Calculated properties

At the hybrid DFT (HSE06) level, Sb6WO12 [R-3] shows a computed E_gap of 3.58 eV.
According to M05-2X, CsRbK₂ZnSb₂ [R3m, no. 160] (in the CsRbK₂ZnAs₂ lattice) has a computed E_gap of 3.41 eV.
At the hybrid DFT (HSE06) level, In₆NP₂As₃ [P3m1, no. 156] (+2% (0001) biaxial strain) shows a computed E_gap of 0.00 eV.
At the hybrid DFT (HSE06) level, AgHg2BSe4 [Pmn21] shows a computed E_gap of 0.95 eV.
According to DFT (PBEsol), Ga₂BN₂P [Imm2, no. 44] has a computed E_gap of 1.18 eV.
Experimentally, MoSe2 (R3m) has an optical gap of 1.54 eV (nanostructure, 1 layer, photoluminescence). At the M11 level, 3R-MoSe2 [R3m] (-3% uniaxial strain along [11-20]) shows a computed E_gap of 5.60 eV.
At the r2SCAN+D4 level, Ga2Al2TeSe5 [Cm] shows a computed E_gap of 1.46 eV.
According to LAK, YAlO3 [Pnma] has a computed E_gap of 6.42 eV.
At the HSE06+D3(BJ) level, SbO₂At [Cmcm, no. 63] (+2% (001) biaxial strain) shows a computed E_gap of 0.00 eV.
According to HSE06+D3(BJ), Au₂CS₃ [P2₁/m, no. 11] has a computed E_gap of 0.47 eV.
At the GLLB-SC level, Na₂SnGeCl₆ [R3, no. 146] (uniaxially strained by -1.5% along [11̄00]) shows a computed E_gap of 5.78 eV.
At the hybrid DFT (HSE06) level, Ga5AlSb6 [P3m1] shows a computed E_gap of 0.85 eV.
At the B1WC level, BAl₂As₂Sb [Pm, no. 6] shows a computed E_gap of 1.66 eV.
According to r2SCAN0, Cd₄ZnSeTe₄ [I4̄m2, no. 119] (-0.75% (001) biaxial strain) has a computed E_gap of 2.37 eV.
In experiments on Cu2GeS3 (Cc), the band gap is 1.59 eV (exciton photoluminescence). At the DD-RSH-CAM level, copper germanium sulfide [Cmc2₁, no. 36] shows a computed E_gap of 1.84 eV.
According to DFT (PBEsol), Ca₂MgPAs [Cmc2₁, no. 36] (under biaxial strain of +2.4% in the (010) plane, other dimensions fixed) has a computed E_gap of 1.20 eV.
According to DD-r2SCANH, PNO [I2₁2₁2₁, no. 24] (+2% (010) biaxial strain) has a computed E_gap of 8.44 eV.
At the hybrid DFT (HSE06) level, Cr₃Co₆In₂Ga [Immm, no. 71] shows a computed E_gap of 0.00 eV.
At the DFT (LDA) level, Ca₄AsSbO [I4mm, no. 107] (-0.8% (100) biaxial strain) shows a computed E_gap of 0.87 eV.
According to hybrid DFT (HSE06), Ti₂LiSb₃ [P4̄m2, no. 115] has a computed E_gap of 0.00 eV.
At the DD-r2SCANH level, Ca₄NPTe [Cmcm, no. 63] (in the Ca₄NAsTe lattice) shows a computed E_gap of 1.90 eV.
At the optPBE-vdW level, ScCu₄Cd [F4̄3m, no. 216] shows a computed E_gap of 0.00 eV.
At the LDA+SOC level, PrRuSi [P4/nmm, no. 129] (in the PrCoSi lattice) (remark: 4f levels left out) shows a computed E_gap of 0.00 eV.
At the hybrid DFT (HSE06) level, Mg₃ZnO₄ [P4/mmm, no. 123] shows a computed E_gap of 4.50 eV.
At the DFT (r2SCAN) level, Be₃Hg₂ZnS₆ [P3m1, no. 156] (-1.2% (0001) biaxial strain) shows a computed E_gap of 0.48 eV.
At the hybrid DFT (HSE06) level, Ag₄CuAl₅ [P4/mmm, no. 123] shows a computed E_gap of 0.00 eV.
At the HISS level, CuGeAs₂ [I4̄2d, no. 122] shows a computed E_gap of 0.00 eV.
According to hybrid DFT (HSE06), In₃Al₂AsSb₄ [R3m, no. 160] has a computed E_gap of 0.27 eV.
At the HISS level, VW [Fd3̄m, no. 227] shows a computed E_gap of 0.00 eV.
According to hybrid DFT (HSE06), CsLi₂BiBr₆ [R3̄, no. 148] (+1% (101̄0) biaxial strain) has a computed E_gap of 4.24 eV.
According to DFT (r2SCAN), Mo₂AlSb₃ [P4̄m2, no. 115] (in the Nb₂AlSb₃ lattice) has a computed E_gap of 0.00 eV.
At the PBEsol+DMFT level, LaPdNiP₂ [I4̄m2, no. 119] shows a computed E_gap of 0.00 eV.